We ran DFT (LDA) on PdPbS2Te in C2/m, No. 12 and found that its calculated minimum direct band gap is 0.494 eV. When Zn2GeSiN4 in I-4 is calculated with DFT-HSE06, the calculated minimum direct band gap is 4.033 eV. When LuInCl2Br4 in C2, No. 5 is calculated with B1WC, the calculated minimum direct band gap is 4.067 eV. We ran mBEEF on Ag5SbO4Se in P4/nmm, No. 129 (constrained to the Ag5PO4Se lattice) (remark: doubtful: the gap is so narrow that the bands may be crossed or inverted) and found that its calculated minimum direct band gap is 0.477 eV. We ran DFT-HSE06 on SrCdS2O8 in R-3, No. 148 (constrained to the SrMgS2O8 lattice) and found that its calculated minimum direct band gap is 7.116 eV. When HgMoF6 in P63/mmc, No. 194 is calculated with DFT (LDA), the calculated minimum direct band gap is 0.650 eV. We ran HSE06+D3 on C20H18 in C2, No. 5 and found that its calculated minimum direct band gap is 4.159 eV and its directional harmonic mean hole mass ⟨1/mh*⟩⁻¹ is 3.066 m0. When Ag2PbSnO4 in P-6m2, No. 187 is calculated with DFT (LDA) (remark: doubtful: the gap is so narrow that the bands may be crossed or inverted), the calculated minimum direct band gap is 0.347 eV. When HgAl4As4Se in R3m, No. 160 (constrained to the HgGa4As4Se lattice) is calculated with SCAN, the calculated minimum direct band gap is 1.347 eV. We ran DFT-HSE06 on K2Ge2Se5 in P21/c and found that its calculated minimum direct band gap is 2.951 eV. When Ag2InAsSe4 in I-4, No. 82 is calculated with DFT-HSE06, the calculated minimum direct band gap is 1.793 eV. We ran DFT-HSE06 on Cs2Ag2NiPdSe4 in Pmm2, No. 25 and found that its calculated minimum direct band gap is 0.586 eV and its directional harmonic mean hole mass ⟨1/mh*⟩⁻¹ is 0.627 m0. We ran revPBE0 on C5H4N2O3Se2 in P-1, No. 2 (at 6 GPa) and found that its calculated minimum direct band gap is 3.587 eV. We ran GW (G0W0@r²SCAN) on RuO4 in C2/c, No. 15 ((001) biaxial strain, ε = -1%) and found that its calculated minimum direct band gap is 4.882 eV. When BaTi2O5 in Pnma (+1.5% biaxial strain in the (100) plane, other dimensions held) is calculated with B3PW91, the calculated minimum direct band gap is 4.925 eV. When Sc6WO12 in R-3, No. 148 ((0001) biaxial strain, ε = +2.4%) is calculated with DSH, the calculated minimum direct band gap is 5.519 eV. We ran r²SCANh on C14H10 in P21, No. 4 and found that its calculated minimum direct band gap is 3.557 eV. When KNbN2 in Fd-3m (on the lattice of KVN2) is calculated with DD-r²SCANH, the calculated minimum direct band gap is 3.586 eV. When InGa3Al3As7 in R3m (-2.25% biaxial strain in the (0001) plane) is calculated with DFT-HSE06, the calculated minimum direct band gap is 1.266 eV, the directional harmonic mean hole mass ⟨1/mh*⟩⁻¹ is 0.263 m0, the E_strain is 12.52 meV/atom and the average of the two in-plane principal stresses (tension taken as positive) is -3.890 GPa. We ran rVV10 on C2H4O2SSe in Pc (-3% uniaxial strain along [010]) and found that its calculated minimum direct band gap is 3.060 eV. We ran mBEEF on SrGe2I6 in C2/m, No. 12 ((001) biaxial strain, ε = +2%) and found that its calculated minimum direct band gap is 2.690 eV. When MgCaSTe in Amm2, No. 38 is calculated with DFT-r2SCAN, the calculated minimum direct band gap is 1.866 eV. We ran evGW@r²SCAN on ordered Mg0.5Zn0.5O in I-42d, No. 122 ((001) plane strained biaxially by +1.5%, remaining dimensions unchanged) and found that its calculated minimum direct band gap is 4.907 eV. In the lab, Mg0.5Zn0.5O (alloy, P63mc) shows a band gap of 4.5 eV (film). When SiC2N4 in Pn-3m, No. 224 is calculated with DFT-HSE06, the calculated minimum direct band gap is 5.586 eV.